{"compound": "Ruddlesden-Popper Sr2HfO4", "space_group": "I4/mmm", "system": "ε_[100] = +1%, uniaxial", "method": "GGA-PBE", "elastic strain energy [meV atom⁻¹]": 1.001, "applied uniaxial stress (σ > 0 for tension) [GPa]": 2.214}
{"compound": "Ga5P2As3", "space_group": "R3m", "system": "-1.5% biaxial strain in the (0001) plane", "method": "GGA-PBEsol", "calculated direct gap Eg,dir [eV]": 0.909, "expt.": "unstrained GaAs0.6P0.4 (alloy, F-43m): band gap 1.91 eV (300 K)"}